Q: What does r²SCAN give for Ba2Pd3As3 (space group Immm)?
A: The lattice parameter along the a axis is 4.461 Å, the b is 4.517 Å and the c-axis lattice parameter is 36.21 Å.

Task: estimate the r²SCAN result for germanium incorporated on the indium sublattice (Ge_In) (site 2 of 6) in In6NP3As2 (space group Pm) (1 in every 12 substituted).
Answer: lattice parameter along the a axis 7.118 Å, b 4.106 Å, c-axis lattice parameter 10.01 Å, mean distance between the dopant and its 4 nearest neighbours 2.436 Å and relative change in mean atomic volume -0.958 %

Task: estimate the r²SCAN result for antimony incorporated on the germanium sublattice (Sb_Ge) in MgAg2GeS4 (space group Pmn21) (1 in every 4 substituted).
Answer: lattice parameter along the a axis 7.823 Å, b 7.103 Å, c-axis lattice parameter 6.594 Å, mean distance between the dopant and its 4 nearest neighbours 2.500 Å and relative change in mean atomic volume 2.418 %

Q: What does r²SCAN give for boron incorporated on the carbon sublattice (B_C) in LiCoC4O4 (space group P-43m) (12.5% B-doped)?
A: The lattice parameter along the a axis is 5.549 Å, the mean shortest interatomic distance from the doping site is 1.231 Å and the relative change in mean atomic volume is -0.895 %.

Task: estimate the r²SCAN result for Ca substituting for Mg in Ba2SrMg (space group P4/mmm) (1 in 8).
Answer: lattice parameter along the a axis 4.427 Å, c-axis lattice parameter 10.74 Å, mean distance between the dopant and its 8 nearest neighbours 3.936 Å and relative change in mean atomic volume 0.931 %

Q: What does r²SCAN give for CsRbAuCl (space group R3m)?
A: The lattice parameter along the a axis is 4.881 Å and the c-axis lattice parameter is 24.51 Å.

Q: What does r²SCAN give for gallium incorporated on the silicon sublattice (Ga_Si) in YMo2Si2C (space group P4/mmm) (1 in every 16 substituted)?
A: The lattice parameter along the a axis is 4.203 Å, the c-axis lattice parameter is 5.302 Å, the mean distance between the dopant and its 5 nearest neighbours is 2.591 Å and the relative change in mean atomic volume is 0.314 %.

Task: estimate the r²SCAN result for ordered In0.4Al0.6Sb (space group Cm).
Answer: lattice parameter along the a axis 7.738 Å, b 22.38 Å and c-axis lattice parameter 4.467 Å

Q: What does r²SCAN give for manganese incorporated on the ruthenium sublattice (Mn_Ru) in Ta2CrRu (space group Fm-3m) (1 in every 8 substituted)?
A: The lattice parameter along the a axis is 6.222 Å, the mean distance between the dopant and its 8 nearest neighbours is 2.659 Å and the relative change in mean atomic volume is -0.713 %.

Q: What does PBEsol give for delta-yttrium(II) hydride (remark: doubtful)?
A: The lattice parameter along the a axis is 5.153 Å and the mean nearest-neighbour distance is 2.231 Å.
In experiments on YH2 (Fm-3m), a = 5.203 Å (powder, minor phase in hydrogen-cycled Mg-Ni-Cu-Y alloy, XRD full-pattern fit).

Q: What does PBEsol give for Ni substituting for Ge in MnGaGe (space group P4/nmm) (1 in 8)?
A: The lattice parameter along the a axis is 3.834 Å, the c-axis lattice parameter is 5.827 Å, the mean distance between the dopant and its 9 nearest neighbours is 2.486 Å and the relative change in mean atomic volume is -1.008 %.

Q: What does HSE06+D3 give for Bi2Se3 (space group P-3m1)?
A: The lattice parameter along the a axis is 4.127 Å, the c-axis lattice parameter is 10.11 Å, the D_calc is 7.294 g cm⁻³, the mean nearest-neighbour distance is 2.883 Å and the mean bond length at the Bi site for 6-fold coordination is 2.952 Å.
In the lab, Bi2Se3 (tetradymite, R-3m) shows a density of 7.51 g/cm³.

Task: estimate the r²SCAN result for Ru2AlSi (space group P4/mmm).
Answer: lattice parameter along the a axis 2.934 Å, c-axis lattice parameter 5.907 Å, D_calc 8.399 g cm⁻³, mean nearest-neighbour distance 2.525 Å and shortest interatomic distance d_min 2.504 Å

Q: What does r²SCAN give for Ag2HPO4 (disilver hydrogen phosphate) (space group P3112)?
A: The lattice parameter along the a axis is 6.321 Å and the c-axis lattice parameter is 8.621 Å.
Measurements on Ag2HPO4 (P3112) find a = 6.19, c = 9.015 Å (diffraction).

Q: What does r²SCAN give for aluminum incorporated on the zinc sublattice (Al_Zn) (site 3 of 4) in Cd3Zn4SSe6 (space group Cm) (1 in every 12 substituted)?
A: The lattice parameter along the a axis is 13.72 Å, the b is 4.110 Å, the c-axis lattice parameter is 12.46 Å, the mean distance between the dopant and its 4 nearest neighbours is 2.435 Å and the relative change in mean atomic volume is 1.143 %.

Task: estimate the r²SCAN result for ScNbCo4 (space group F-43m).
Answer: lattice parameter along the a axis 6.718 Å